We ran HSE06 on a (110) slab of tetragonal Ta₂MoGa (P4/mmm) (film thickness 7.0 Å) and found that its theoretical band gap Eg is 0.0 eV.
When rhombohedral Mg₄Hf₃ZrCu₃AgIn₄ (R3m) is calculated with BEEF-vdW, the theoretical band gap Eg is 0.0 eV.
We ran PBEsol on RbIBr2 (C2/m) and found that its theoretical band gap Eg is 1.7 eV.
We ran HSE06 on CoPt3Ni3 (Imm2) and found that its theoretical band gap Eg is 0.0 eV.
When a (110) slab of CsCl-type LiTl (film thickness 21.7 Å) is calculated with HSE06, the theoretical band gap Eg is 0.0 eV.
When a (010) slab of monoclinic ordered Cd₀.₂₅Zn₀.₇₅S (Cm) (film thickness 7.7 Å) is calculated with HSE06, the theoretical band gap Eg is 3.5 eV. As measured, Cd0.25Zn0.75S (alloy, P63mc) has a band gap of 3.2 eV (film, optical absorption).
We ran r²SCAN on tetragonal MgAuZn₂ (I4̄m2) and found that its theoretical band gap Eg is 0.0 eV.
When 2H-SnS₂ (P3̄m1) is calculated with HSE06+D3, the theoretical band gap Eg is 2.5 eV. Experimentally, SnS2 (P-3m1) has a band gap of 2.1 eV (berndtite).
When a (101̄0) slab of trigonal Rb₂LiCrBr₆ (P3̄m1) (film thickness 12.6 Å) is calculated with HISS, the theoretical band gap Eg is 3.6 eV.
When a (001) slab of orthorhombic Ru₄Ni (Immm) (film thickness 19.6 Å) is calculated with r²SCAN, the theoretical band gap Eg is 0.0 eV.
We ran HISS on the (100) surface of Cs2NiBr5 (I4mm) (18.8 Å film) and found that its theoretical band gap Eg is 1.1 eV.
We ran HSE06 on a (010) surface slab of VMo₃ (thickness ≈ 9 Å, indexed as {110} in the underlying cubic cell) and found that its theoretical band gap Eg is 0.0 eV.
When the (010) surface of CdGeN2 (Pna21) (3.4 Å film) is calculated with HSEsol+SOC, the theoretical band gap Eg is 2.4 eV.
When a (001) slab of monoclinic Y₂OS₂ (P2₁/c) (film thickness 6.7 Å) is calculated with GAM, the theoretical band gap Eg is 2.7 eV.
When tetragonal LaRu₂Si₂N (I4/mmm) is calculated with r2SCAN+SOC, the theoretical band gap Eg is 0.0 eV.
When a (110) slab of tetragonal IrPtNi₃Al₅ (P4mm) (film thickness 8.2 Å) is calculated with HSE06, the theoretical band gap Eg is 0.0 eV.